- Ti2SnO4 (Pmma): r2SCAN+U+rVV10 density 5.07 g/cc, E_hull (compound itself excluded from the hull) 47 meV per atom, D(E_F) 0.12 per eV per atom
- TiFeAs₂ (P3̄m1): DFT-r2SCAN E_f -0.57 eV per atom
- SrZnSn₅ (Cmc2₁): DFT-r2SCAN E_f -0.22 eV per atom
- V₂GeAs (P2₁/m), double counting: fixed, bands: pbesol, kelvin: 600: PBEsol+DMFT at 600 K with a fixed double counting magnetic-ion character at the poorer band edge in DMFT, set to 0 if gapless or if a wide band determines the gap 0.00 %
- Ti₄O₄N (I4/m), (001) surface: DFT-r2SCAN vacuum work function 2.55 eV
- LiCa3Ni2N3 (Cccm): DFT-r2SCAN mean atomic volume 14.9 Å³ per atom
- GeBPO₅ (P2₁/c), spin polarisation off: r2SCAN+rVV10 density 3.18 g/cc, E_coh 5.71 eV per atom
- Co₂TiIn (Pmma): PBEsol+DMFT at 600 K with a fixed double counting magnetic-ion character at the poorer band edge in DMFT, set to 0 if gapless or if a wide band determines the gap 0.00 %
- Sr₂ReO₄ (P4/n), (102) surface: DFT-r2SCAN surface energy per unit area 0.80 J m⁻²
- Li₂Sc₃Cr₃O₆(CO₃)₄ (P1̄): DFT-HSE06 calculated smallest direct band-gap energy E_g,dir 4.56 eV
- LaMg3As3 (Pnnm): r2SCAN+rVV10 density 4.10 g/cc, E_coh 3.76 eV per atom
- BaIn₂BiSb (P2/m): r2SCAN+rVV10 modulus of rigidity (G) 21 GPa, modulus of elasticity in tension 53 GPa
- In2TeSe5 (P21212): r2SCAN+rVV10 E_f -0.28 eV per atom
- Ta5O7 (P4/mmm), reaction: anode_Li: the RPA on a reaction (on r2SCAN's orbitals, with some energies from r2SCAN+rVV10) (remark: from its rivals) RPA average voltage vs. Li down to 0.05 V 0.96 V
- InGa₂AlO₆ (R3): DFT-r2SCAN density 6.26 g/cc, E_hull (compound itself excluded from the hull) 57 meV per atom, E_coh 5.15 eV per atom
- V2ZnSi3 (C2): DFT-r2SCAN mean atomic volume 13.0 Å³ per atom
- La₅V₁₂Al₁₄ (P4̄m2): DFT-r2SCAN mean atomic volume 18.9 Å³ per atom
- Sr₄CoFeN₄ (Amm2): DFT-r2SCAN largest atomic magnetic moment 2.42 Bohr magnetons, magnetization 0.00 T
- LiCuMnSe₂ (P3m1): DFT-r2SCAN E_f -0.83 eV per atom
- Tl₄SnS₄ (P2/m), (102̄) surface: r2SCAN+rVV10 surface energy per unit area 0.22 J m⁻²
- Ba4Mn2TaSbO11F (Cm): DFT-r2SCAN mean atomic volume 13.8 Å³ per atom
- beryllium nitride (Be₃N₂) (R3̄c): DFT-r2SCAN calculated smallest direct band-gap energy E_g,dir 4.99 eV; vs experiment: Be3N2 (Ia-3): band gap 3.8 eV (film, ellipsometry)
- Ti₂Co₂NiCuInSn (Pmm2): DFT-PBEsol bulk modulus K 165 GPa
- Co₂RuBe₃ (C2/m), (100) surface: DFT-r2SCAN vacuum work function 4.70 eV